DFT-r2SCAN predicts that tetragonal AlGe₂N₄ [I4̄2d] (remark: the magnetic order is undecided) has a site magnetic moment (max.) of 0.21 Bohr magnetons, a magnetisation μ_0M of 0.15 T, an absolute spin polarisation at the Fermi level of 100 % and an energy change from FM to the most stable non-FM ordering of 3 meV per magnetic atom. DFT-r2SCAN gives orthorhombic Lu₂Cu₂O₅ [Pna2₁] a site magnetic moment (max.) of 0.64 Bohr magnetons, a magnetisation μ_0M of 0.00 T and an energy change from FM to the most stable non-FM ordering of -1 meV per magnetic atom. r²SCAN+U predicts that NaVO2 [R-3m] (remark: the magnetic order is undecided) has a site magnetic moment (max.) of 1.52 Bohr magnetons and a magnetisation μ_0M of 0.00 T. When NaVO2 (C2/m) is measured, the ordered moment is 0.98 μB (powder, for V). DFT-HSE06 gives orthorhombic MnPdO₄ [P2₁2₁2] a site magnetic moment (max.) of 2.54 Bohr magnetons, a magnetisation μ_0M of 0.00 T and an energy change from FM to the most stable non-FM ordering of -16 meV per magnetic atom. DFT-r2SCAN predicts that monoclinic AgMnSe₂ [Cm] has a site magnetic moment (max.) of 3.96 Bohr magnetons, a magnetisation μ_0M of 0.54 T, an absolute spin polarisation at the Fermi level of 100 % and an energy change from FM to the most stable non-FM ordering of 15 meV per magnetic atom. DFT-r2SCAN predicts that orthorhombic Co₂Pt [Immm] has a site magnetic moment (max.) of 2.09 Bohr magnetons, a magnetisation μ_0M of 1.35 T, an absolute spin polarisation at the Fermi level of 72 % and an energy change from FM to the most stable non-FM ordering of 122 meV per magnetic atom. r²SCAN+U gives Na4Cu2MnTiO8 [P-1] (remark: the magnetic order is undecided) a site magnetic moment (max.) of 2.68 Bohr magnetons, a magnetisation μ_0M of 0.07 T and an energy change from FM to the most stable non-FM ordering of -31.7 meV per magnetic atom. r²SCAN+rVV10 gives orthorhombic Cs₄Pd [Cmcm] (remark: the magnetic order is undecided) a site magnetic moment (max.) of 0.02 Bohr magnetons, a magnetisation μ_0M of 0.01 T and an absolute spin polarisation at the Fermi level of 0.00 %. r²SCAN+U predicts that monoclinic LiNiO₂ [P2₁/c] has a site magnetic moment (max.) of 1.13 Bohr magnetons, a magnetisation μ_0M of 0.35 T and an energy change from FM to the most stable non-FM ordering of 5 meV per magnetic atom. r²SCANh gives tetragonal V₂H [P4₂/mnm] a site magnetic moment (max.) of 0.08 Bohr magnetons and a magnetisation μ_0M of 0.12 T. r²SCAN+U gives Li6Mg7Ni12Ta2O27 [P-3m1] a site magnetic moment (max.) of 1.67 Bohr magnetons, a magnetisation μ_0M of 0.00 T and an energy change from FM to the most stable non-FM ordering of -48 meV per magnetic atom. DFT-r2SCAN predicts that K2MgSb [P4/nmm] (remark: the magnetic order is undecided) has a site magnetic moment (max.) of 0.03 Bohr magnetons, a magnetisation μ_0M of 0.02 T and an absolute spin polarisation at the Fermi level of 39 %. r²SCAN+U gives monoclinic Na₂FeRhO₄ [P2/m] a site magnetic moment (max.) of 4.00 Bohr magnetons, a magnetisation μ_0M of 0.00 T and an energy change from FM to the most stable non-FM ordering of -1 meV per magnetic atom. DFT-r2SCAN predicts that tetragonal Ba₃FeMoTcO₉ [P4mm] has a site magnetic moment (max.) of 3.70 Bohr magnetons, a magnetisation μ_0M of 0.03 T, an absolute spin polarisation at the Fermi level of 86 % and an energy change from FM to the most stable non-FM ordering of -234 meV per magnetic atom. r²SCAN+U gives orthorhombic CaLaFeO₄ [Cmc2₁] a site magnetic moment (max.) of 3.87 Bohr magnetons, a magnetisation μ_0M of 0.00 T and an energy change from FM to the most stable non-FM ordering of -213 meV per magnetic atom. r²SCAN+U predicts that 2H-BaCoO₃ (remark: the magnetic order is undecided) has a site magnetic moment (max.) of 0.97 Bohr magnetons, a magnetisation μ_0M of 0.18 T and an energy change from FM to the most stable non-FM ordering of 0.0 meV per magnetic atom. In the lab, it shows an ordered moment of 0.53 μB (for Co, by neutron diffraction, on a powder).